HSE06 run on KAuTe [Pmma] finished: theoretical band gap = 2.1 eV
HSEsol run on Cs4RbBr5 [Immm] finished: theoretical band gap = 5.4 eV
LDA run on LaPt2Al3 intermetallic [C2/m] finished: theoretical band gap = 0.0 eV
HSE06 run on Ca2SeI2 [R-3m] finished: theoretical band gap = 3.8 eV
r2SCAN+rVV10 run on AuI2Cl [Cm] finished: theoretical band gap = 0.9 eV
HSE06 run on RbNa5As2 [R-3m] finished: theoretical band gap = 0.6 eV
r²SCAN run on rhombohedral germanium telluride, nonmagnetic calculation finished: theoretical band gap = 0.6 eV [experimental value: GeTe (distorted rock salt, R3m): band gap 0.6 eV]
r2SCAN+rVV10 run on Na2CaBi2O5 [P1] finished: theoretical band gap = 2.4 eV
HSE06 run on KSiBO4 [Cm] finished: theoretical band gap = 6.9 eV
HSE06 run on Ca2Cd2P2Te [R-3m] finished: theoretical band gap = 1.8 eV
r²SCAN run on URuGa5 intermetallic [P4/mmm] finished: theoretical band gap = 0.0 eV
r²SCAN run on LuThAu intermetallic [Pnma] finished: theoretical band gap = 0.0 eV
PBE run on vacancy-ordered double perovskite cesium hexachloropalladate(IV) finished: theoretical band gap = 1.4 eV
HSE06 run on TlTaS3 [Pnma] finished: theoretical band gap = 1.1 eV [experimental value: optical gap 0.78 eV (at an unstated temperature)]
HSE06 run on lead metastannate (PbSnO3) [Imma] finished: theoretical band gap = 2.9 eV [experimental value: PbSnO3 (Fd-3m): band gap 2.8 eV (powder, UV-vis diffuse reflectance)]
HSE06 run on cesium tin bromide (CsSnBr3) [R3c] finished: theoretical band gap = 2.0 eV
an optimally tuned hybrid with spin-orbit coupling run on LuHS2 [P2_1/m] finished: theoretical band gap = 3.3 eV
r²SCAN run on Cu2MnFeS4 (copper manganese iron sulfide) [P1] finished: theoretical band gap = 0.0 eV
HSE06 run on GeF2 [P212121] finished: theoretical band gap = 5.2 eV
PBE run on YZnF5 (yttrium zinc fluoride) [I-4m2] finished: theoretical band gap = 5.6 eV
r²SCAN run on strontium iodide (SrI2) [Pbca] finished: theoretical band gap = 4.5 eV
r²SCAN run on CsTl3F4 (cesium thallium fluoride) [R3m] finished: theoretical band gap = 3.1 eV
HSE06 run on Tl3SnF5 (thallium tin fluoride) [Cmcm] finished: theoretical band gap = 3.5 eV
r2SCANh run on LiTlCl2 (lithium thallium chloride) [I4/mcm] finished: theoretical band gap = 2.8 eV
HSE06 run on CaCdO2 (calcium cadmium oxide) [Cmmm] finished: theoretical band gap = 2.3 eV [experimental value: Cd0.5Ca0.5O (alloy, Fm-3m): optical gap 2.83 eV]
an optimally tuned hybrid with spin-orbit coupling run on lithium tungstate(IV) finished: theoretical band gap = 6.1 eV [experimental value: Li2WO4 (R-3): optical gap 3.5 eV (indirect allowed Tauc fit, UV-Vis Kubelka-Munk Tauc plot)]
HSE06 run on KHgF3 (potassium mercury fluoride) [Pm-3m] finished: theoretical band gap = 2.3 eV
HSE06 run on Tl3OI [R-3] finished: theoretical band gap = 1.2 eV
HSE06 run on LuHf2TaO8 (lutetium hafnium tantalum oxide) [P2] finished: theoretical band gap = 5.5 eV
HSE06 run on BaZn2As2 (barium zinc arsenide) [P-3m1] finished: theoretical band gap = 1.0 eV [experimental value: BaZn2As2 (tetragonal ThCr2Si2-type (beta), I4/mmm): band gap 0.23 eV (ceramic, four-probe dc conductivity)]
DD-r2SCANH run on lithium metatitanate (Li2TiO3) [C2/m] finished: theoretical band gap = 5.6 eV
HSE06 run on Ca3La2N3 (calcium lanthanum nitride) [I4/mmm] finished: theoretical band gap = 0.0 eV